{"compound": "AuGaTeSe", "space_group": "No. 24", "method": "vdW-DF3-opt2", "heat of formation [eV per atom]": -0.19}
{"compound": "AlGaP2Te6Se2", "space_group": "No. 1", "method": "HSE", "heat of formation [eV per atom]": -0.18}
{"compound": "LiInO2", "space_group": "No. 122", "method": "MACE-MPA-0 (machine-learned potential)", "heat of formation [eV per atom]": -1.81}
{"compound": "VB2", "space_group": "No. 166", "method": "HSE", "heat of formation [eV per atom]": -0.72, "experiment": "VB2 (P6/mmm): formation enthalpy -48.7 kcal/mol (298 K)"}
{"compound": "CuCNTe", "space_group": "P63mc", "method": "vdW-DF2", "heat of formation [eV per atom]": 0.19}
{"compound": "Mg2Ti3Ag", "space_group": "P4/mmm", "method": "r²SCAN", "remark": "doubtful", "heat of formation [eV per atom]": 0.19}
{"compound": "BePb3S4", "space_group": "No. 121", "method": "vdW-DF3-opt1", "remark": "doubtful: it includes the strain energy of another functional's geometry", "heat of formation [eV per atom]": -0.51}
{"compound": "NbTa2W3", "space_group": "No. 164", "method": "DFT-LDA", "remark": "doubtful: it includes the strain energy of another functional's geometry", "heat of formation [eV per atom]": -0.06}
{"compound": "Ag2CuAl9", "space_group": "No. 164", "method": "PET-OMat-S (machine-learned potential)", "heat of formation [eV per atom]": 0.03}
{"compound": "PdNi4AlP", "space_group": "P4/mmm", "method": "HSE", "remark": "doubtful: it includes the strain energy of another functional's geometry", "heat of formation [eV per atom]": -0.64}
{"compound": "Ca4YScSe6", "space_group": "No. 12", "method": "HSE", "heat of formation [eV per atom]": -2.05}
{"compound": "Hf2VIn", "space_group": "No. 123", "method": "RPA@r²SCAN", "heat of formation [eV per atom]": -0.09}
{"compound": "CdMg4S4Se", "space_group": "R3m", "method": "vdW-DF3-opt2", "remark": "doubtful: it includes the strain energy of another functional's geometry", "heat of formation [eV per atom]": -1.35}
{"compound": "GaN", "space_group": "No. 136", "method": "GGA-PBEsol", "heat of formation [eV per atom]": -0.55, "experiment": "GaN (P63mc): formation enthalpy -160 kJ/mol (298 K, thermochemical tables)"}
{"compound": "ordered Si0.25Ge0.75S", "space_group": "No. 8", "method": "HSE06+D3(BJ)", "heat of formation [eV per atom]": -0.40}
{"compound": "Y3Sc2Al2N7", "space_group": "R-3m", "method": "GGA-PBEsol", "heat of formation [eV per atom]": -1.61}